Computed values

| compound | space group | system | expt. | method | remark | result |
|---|---|---|---|---|---|---|
| MgScTi4Co6 | No. 139 | under an applied pressure of 10 GPa | - | PBEsol | - | calculated VBM–CBM gap 0.0 eV |
| TlGaSTe | No. 156 | ε_biax = +2% in the (0001) plane | - | rev-vdW-DF2 | - | volume 30 A^3/atom |
| IrGe | No. 12 | - | - | PBEsol | - | lowest q = 0 optical phonon frequency ν_opt (minus sign if imaginary) -68.80 cm^-1 |
| CrFe2ZnN | No. 123 | - | - | r2SCAN | doubtful | volume 11 A^3/atom |
| Rb2VBr5 | I4mm | - | - | PBEsol | - | heat of formation -1.4 eV per atom |
| VCo | No. 221 | uniaxial strain ∥ [111]: +1.5% | - | v2-sregTM | - | electronic density of states near the Fermi level (within about 0.2 eV) 0.669 states/eV per atom; mean magnitude of the group velocity on the Fermi surface 3.002 10⁵ m/s; spin polarization ratio near the Fermi energy 65.10 %; largest on-site spin moment 1.336 Bohr magnetons |
| La2Co4GeSb3 | No. 115 | - | - | SevenNet-0 (machine-learned potential) | - | lowest q = 0 optical phonon frequency ν_opt (minus sign if imaginary) 47.49 cm^-1 |
| CoCu11 | No. 12 | - | - | r2SCAN+rVV10 | - | volume 11 A^3/atom |
| W4GaTe4Se4 | No. 216 | - | - | PBEsol | - | heat of formation -0.3 eV per atom |
| C3I3P3 | R-3c | at 3 GPa | - | HSE06+D3 | - | calculated lowest direct band-gap energy E_dir 1.822 eV; hole effective mass mh* harmonically averaged over directions 0.993 m_0 |
| RbCd4Bi3 | No. 123 | - | - | TPSS | - | electronic density of states near the Fermi level (within about 0.2 eV) 0.180 states/eV per atom |
| hexagonal La2O3 | No. 164 | - | La2O3 (Ia-3): volume = 18.62 Å³/atom (diffraction) | r2SCAN+SOC | - | volume 16 A^3/atom |